MS-B86bl predicts that Hf2Mn3Ir (R-3m) (spins parallel) has a near-Fermi-level density of states (DOS, window half-width ≈ 0.2 eV) of 0.836 states/eV per atom, a spin polarisation near the Fermi level of 16.13 % and a maximum site-projected spin moment of 1.838 μB.

TM predicts that Zr4Ir2Co (R-3m) (+2% biaxial strain in the (0001) plane) has a near-Fermi-level density of states (DOS, window half-width ≈ 0.2 eV) of 0.611 states/eV per atom, a spin polarisation near the Fermi level of 25.52 % and a maximum site-projected spin moment of 1.249 μB.

HSE06 predicts that tetragonal Ga2CuV (P4/mmm) has a near-Fermi-level density of states (DOS, window half-width ≈ 0.2 eV) of 0.181 states/eV per atom and a ⟨v_F⟩ of 7.451 10⁵ m/s.

WC gives tetragonal ordered GaTe0.5S0.5 (P4/mmm) a near-Fermi-level density of states (DOS, window half-width ≈ 0.2 eV) of 0.347 states/eV per atom and a ⟨v_F⟩ of 8.669 10⁵ m/s.

PBEsol gives Cu5Sn (R32) (+0.75% shear strain between [1-100] and [0001]) a near-Fermi-level density of states (DOS, window half-width ≈ 0.2 eV) of 0.279 states/eV per atom, an E_strain of 0.121 meV per atom and a σ_shear of 0.384 GPa.

revTPSS predicts that orthorhombic SnZn2PbSe4 (Pmmm) (at the lattice parameters of PbZn2SnS4) has a near-Fermi-level density of states (DOS, window half-width ≈ 0.2 eV) of 0.205 states/eV per atom.

PBEsol predicts that PdTe (F-43m) has a near-Fermi-level density of states (DOS, window half-width ≈ 0.2 eV) of 0.790 states/eV per atom, a shear modulus (VRH average) of 2.46 GPa, a modulus of elasticity (Hill average) of 7.31 GPa, an energy relative to the P63/mmc phase of 269.7 meV per atom, an isotropic Poisson ratio (VRH) of 0.485 and a v_L (polycrystal) of 3.374 km/s.

SCAN+rVV10 gives hexagonal ZnSrSi (P-6m2) (at the lattice parameters of LaZnSi) a near-Fermi-level density of states (DOS, window half-width ≈ 0.2 eV) of 0.322 states/eV per atom and a ⟨v_F⟩ of 4.006 10⁵ m/s.

PBEsol predicts that tetragonal Li3Ti5 (P4/mmm) has a near-Fermi-level density of states (DOS, window half-width ≈ 0.2 eV) of 0.961 states/eV per atom, a shear modulus (VRH average) of 12.38 GPa, a modulus of elasticity (Hill average) of 34.06 GPa, an elastic stiffness c11 of 92.69 GPa, an elastic stiffness c12 of 20.61 GPa and an elastic stiffness c13 of 29.15 GPa.

MS-PBEl gives La2Pd4Al3Si (P-4m2) (remark: doubtful) a near-Fermi-level density of states (DOS, window half-width ≈ 0.2 eV) of 0.618 states/eV per atom.

LDA+U+SOC gives tetragonal In5RhSc (P4/mmm) a near-Fermi-level density of states (DOS, window half-width ≈ 0.2 eV) of 0.332 states/eV per atom.

PBEsol+SOC predicts that trigonal Cu2UP2 (P-3m1) (+2.25% equibiaxial strain in (10-10), other strain components zero) has a near-Fermi-level density of states (DOS, window half-width ≈ 0.2 eV) of 0.973 states/eV per atom, a maximum site-projected spin moment of 1.703 μB and a largest single-atom μ_orb (magnitude) of 1.985 μB. Experimentally, unstrained Cu2UP2 (P-3m1) has an ordered moment of 2 μB (for U).